First-principles data

As measured, Cs2AgBiCl6 (Fm-3m) has a C44 of 8.55 GPa (single crystal, 293 K, Brillouin light scattering). When cesium silver bismuth chloride double perovskite [Fm-3m] is calculated with revTPSS, the elastic constant C33 is 40.6 GPa, the elastic constant C44 is 7.5 GPa and the elastic constant C66 is 7.5 GPa.